## cubic perovskite BaRuO₃
PBE results
remark: doubtful
magnetization M: 0.38 μB/atom
observed: saturation moment per atom = 0.16 μB (3C cubic perovskite)

## HfSiN₂O (space group P2₁)
LDA+U results
directionally averaged hole effective mass (harmonic mean): 3.066 m0

## Ga2O3 (space group R-3)
AM05 results
volume: 10.2 A^3/atom
observed: Ga2O3 (C2/m): volume = 10.44 Å³/atom (273 K, diffraction)

## BiAsSeTe2 (space group R3m)
PBE+D3(BJ) results
volume: 28.4 A^3/atom